| formula | symmetry | case | method | remark | result | measured |
|---|---|---|---|---|---|---|
| ilmenite-type ZnSiO3 | - | at 5 GPa | BEEF-vdW | - | calculated band gap 3.93 eV | - |
| ordered WSi0.5Ge1.5 | Amm2, No. 38 | - | PET-MAD-S 1.6 (machine-learned potential) | - | V/N 14.6 Å³ per atom | - |
| Zr5RuAl4 | P4/mmm | - | HSEsol | - | density of electronic states g(E) within roughly 0.2 eV on either side of the Fermi level 0.554 states/eV per atom | - |
| Nb6RhGa | Pm-3, No. 200 | - | DFT-PBEsol | - | bulk modulus B_0 197 GPa | - |
| RbLiZnSe2 | I-4m2, No. 119 | - | DFT-PBEsol | - | low-frequency dielectric constant 10.3 | - |
| Bi2SiO5 | Cmc2_1, No. 36 | -2% uniaxial strain along [100] | DFT-PBEsol | - | strain energy E_s 1.672 meV per atom; stress along the uniaxial loading direction (positive for tension) -1.911 GPa | - |
| Ti2Hf3CN4 | P-6m2, No. 187 | - | PET-OMat-S (machine-learned potential) | - | G_H 90.27 GPa; polycrystalline Young's modulus (Hill) 238.8 GPa; C11 407.9 GPa; C12 122.2 GPa; C13 96.61 GPa; C33 590.9 GPa | - |
| K2SiH6 | Fm-3m, No. 225 | - | DFT-PBEsol | - | formation energy -0.21 eV/atom | - |
| Sr3CdS4 | Pm-3m | - | DFT-PBEsol | - | formation energy -1.74 eV/atom | - |
| BaSrCd2F8 | Cm, No. 8 | - | DFT-r2SCAN | doubtful | hole conductivity effective mass (directional harmonic mean) 2.868 m₀ | - |
| BaSrZn2O2S2 | P3m1 | - | DFT-PBEsol | without LO-TO splitting | top zone-centre optical mode 598 cm-1 | - |
| Bi2TlO4F | C2/m, No. 12 | - | DFT-r2SCAN | without LO-TO splitting | top zone-centre optical mode 480 cm-1 | - |
| BaNiCu2 | R3m, No. 160 | - | DFT-PBEsol | - | bulk modulus B_0 65 GPa | - |
| Ga2Al2AsN3 | P3m1 | - | DFT-r2SCAN | - | calculated band gap 0.00 eV | - |
| Y2Ag2Te | P-6m2, No. 187 | on the lattice of Y2Cu2Te | HSEsol | without LO-TO splitting | top zone-centre optical mode 328 cm-1 | - |
| MgSiN2 | R-3m | - | DFT-HSE06 | - | calculated minimum direct band gap 1.257 eV | MgSiN2 (Pna21): smallest direct gap 6.35 eV (film, optical transmittance) |